NaPN2 in Fd-3m by HSE06 => V/N 12.3 Å^3/atom; vs observed: NaPN2 (I-42d): volume 10.78 Å³/atom (diffraction)
strontium nickel silicide SrNiSi in P4/nmm, +1% biaxial strain parallel to (001) by MS-PBEl => V/N 24.1 Å^3/atom
titanium nitride TiN in Pm-3m by LDA => V/N 11.1 Å^3/atom; vs observed: TiN (Fm-3m): volume 9.51 Å³/atom (diffraction)
ordered Cd0.6Zn0.4Se0.6S0.2Te0.2 in Cm, uniaxial strain ∥ [010]: +1% by Stillinger-Weber (force field) => V/N 26.2 Å^3/atom
Ag2MgGeS2Te2 in Fmm2 by r²SCAN+SOC => V/N 26.8 Å^3/atom
ZrAuCl6 in P-1 by optB88-vdW => V/N 25.1 Å^3/atom
vanadium tin oxide V3SnO8 in Immm by HSE06 => V/N 10.2 Å^3/atom
gold indium antimonide AuInSb in P4/nmm by AM05 => V/N 24.5 Å^3/atom
cadmium zinc selenide CdZn2Se3 in P3m1, at p = 1.5 GPa by r²SCAN+rVV10 => V/N 23.8 Å^3/atom
ordered Mg0.5Cd0.5Sc4Zr in I4/mmm, -0.8% biaxial strain parallel to (110) by PET-OMat-S (machine-learned potential) => V/N 23.5 Å^3/atom
ordered Rb0.5Na0.5LiS in P4mm by r²SCAN => V/N 21.9 Å^3/atom
In2GaAs2Bi in Cm by GGA-PBEsol => V/N 29.1 Å^3/atom
Ti-Nb-Pd compound Ti3Nb2Pd in P4/mmm by r²SCAN => V/N 16.7 Å^3/atom
Cs2RbKI4 in Cmmm by HSE06 => V/N 54.7 Å^3/atom
GaAl5SbAs5 in P3m1 by SevenNet-0 (machine-learned potential) => V/N 24.6 Å^3/atom
C6N4 in P21/c by PET-OMat-S+D3(BJ) (machine-learned potential) => V/N 15.7 Å^3/atom